delafossite copper indium oxide (R-3m, #166) / DFT-PBE (remark: without LO-TO splitting) / highest optical phonon frequency at Γ 626 cm^-1 [lab value: highest zone-centre phonon = 678 cm⁻¹ (3-layer polytype, powder, Raman)]
BeZn2S3 (P3m1, #156) / PET-OMAD-S (machine-learned potential) (remark: without LO-TO splitting) / highest optical phonon frequency at Γ 587 cm^-1
L12 Pt3Pb (Pm-3m) / PET-OMAD-S (machine-learned potential) (remark: without LO-TO splitting) / highest optical phonon frequency at Γ 155 cm^-1
Ti2CuAl (I4/mmm, #139) / MACE-MPA-0 (machine-learned potential) (remark: without LO-TO splitting) / highest optical phonon frequency at Γ 322 cm^-1
HfNb3N4 (P-6m2, #187) / DFT-PBEsol (remark: without LO-TO splitting) / highest optical phonon frequency at Γ 656 cm^-1
WTaGe2Si2 (P4mm) / MACE-MPA-0 (machine-learned potential) (remark: without LO-TO splitting) / highest optical phonon frequency at Γ 305 cm^-1
fluorite-type PtAl2 (Fm-3m), +3% biaxial strain in the (110) plane / DFT-PBEsol (remark: without LO-TO splitting) / highest optical phonon frequency at Γ 297 cm^-1
TaAs2 (C2/m) / DFT-PBEsol (remark: without LO-TO splitting) / highest optical phonon frequency at Γ 279 cm^-1 [lab value: highest zone-centre phonon = 286.3 cm⁻¹ (monoclinic, single crystal, 10 K, polarized Raman scattering)]
fluorite-type ScH2 (Fm-3m) / DFT-PBEsol (remark: without LO-TO splitting) / highest optical phonon frequency at Γ 1210 cm^-1
Heusler LiPd2Ge, ε_[001] = -1%, uniaxial / DFT-PBEsol (remark: without LO-TO splitting) / highest optical phonon frequency at Γ 405 cm^-1
diamond cubic tin, P = 2 GPa / DFT-PBEsol (remark: without LO-TO splitting) / highest optical phonon frequency at Γ 194 cm^-1 [lab value: Sn (diamond cubic (alpha-Sn), Fd-3m): highest zone-centre phonon = 198 cm⁻¹ (film, 300 K, Raman spectroscopy)]
α-molybdenum diboride (P6/mmm, #191) / DFT-r2SCAN (remark: without LO-TO splitting) / highest optical phonon frequency at Γ 867 cm^-1
LiAlSi (F-43m, #216), under biaxial strain of +2% in the (110) plane / DFT (LDA) (remark: without LO-TO splitting) / highest optical phonon frequency at Γ 377 cm^-1
tetragonal lanthanum dicarbide, P = 8 GPa / DFT-PBEsol (remark: without LO-TO splitting) / highest optical phonon frequency at Γ 1674 cm^-1
ZrHfNb2N4 (P-6m2) / DFT-PBEsol (remark: without LO-TO splitting) / highest optical phonon frequency at Γ 653 cm^-1
chalcopyrite copper gallium telluride / DFT-PBEsol (remark: without LO-TO splitting) / highest optical phonon frequency at Γ 205 cm^-1
HgZnP (F-43m, #216) / PET-MAD-S 1.6 (machine-learned potential) (remark: without LO-TO splitting) / highest optical phonon frequency at Γ 96 cm^-1
4H-silver (P63/mmc, #194) / DFT-PBEsol (remark: without LO-TO splitting) / highest optical phonon frequency at Γ 176 cm^-1
TiAlN2 (I-42d, #122) / PET-OMAD-S (machine-learned potential) (remark: without LO-TO splitting) / highest optical phonon frequency at Γ 632 cm^-1
ScInYN3 (P3m1, #156) / DFT-PBEsol (remark: without LO-TO splitting) / highest optical phonon frequency at Γ 587 cm^-1
wurtzite boron phosphide / DFT-PBEsol (remark: without LO-TO splitting) / highest optical phonon frequency at Γ 808 cm^-1 [lab value: BP (zinc blende, F-43m): highest zone-centre phonon = 794 cm⁻¹ (300 K, Raman scattering)]
sphalerite-type cadmium telluride, under biaxial strain of +2% in the (001) plane / LAK (remark: without LO-TO splitting) / highest optical phonon frequency at Γ 126 cm^-1 [lab value: unstrained CdTe (F-43m): highest zone-centre phonon = 141 cm⁻¹ (Raman scattering)]
AlBN2 (R3m), -1% uniaxial strain along [0001] / DFT-PBEsol (remark: without LO-TO splitting) / highest optical phonon frequency at Γ 1041 cm^-1
rock-salt barium selenide (Fm-3m, #225) / PET-OMAD-S (machine-learned potential) (remark: without LO-TO splitting) / highest optical phonon frequency at Γ 106 cm^-1 [lab value: highest zone-centre phonon = 100 cm⁻¹ (infrared reflection TO mode)]
rock-salt MgS (Fm-3m) / DFT (LDA) (remark: without LO-TO splitting) / highest optical phonon frequency at Γ 252 cm^-1 [lab value: highest zone-centre phonon = 240 cm⁻¹ (infrared spectroscopy)]
zinc-blende AlP (F-43m) / DFT-PBEsol (remark: without LO-TO splitting) / highest optical phonon frequency at Γ 435 cm^-1 [lab value: zone-centre TO phonon = 54.5 meV (zincblende)]
InBAs2 (P-4m2, #115) / PET-OMAD-S (machine-learned potential) (remark: without LO-TO splitting) / highest optical phonon frequency at Γ 566 cm^-1
2H-silicon carbide, P = 1.5 GPa / Vashishta (force field) (remark: without LO-TO splitting) / highest optical phonon frequency at Γ 1019 cm^-1 [lab value: SiC (3C (zinc blende), F-43m) at ambient pressure: highest zone-centre phonon = 797.5 cm⁻¹ (292 K, FTIR reflectance)]
B2 YIn (Pm-3m, #221) / DFT-PBEsol (remark: without LO-TO splitting) / highest optical phonon frequency at Γ 134 cm^-1
ordered AlP0.5As0.5 (P-4m2, #115) / DFT-PBEsol (remark: without LO-TO splitting) / highest optical phonon frequency at Γ 414 cm^-1
Lu (P63/mmc), at 8 GPa / PET-MAD-S 1.6 (machine-learned potential) (remark: without LO-TO splitting) / highest optical phonon frequency at Γ 134 cm^-1
KNaTe (P4/nmm, #129) / PET-OMat-S (machine-learned potential) (remark: without LO-TO splitting) / highest optical phonon frequency at Γ 181 cm^-1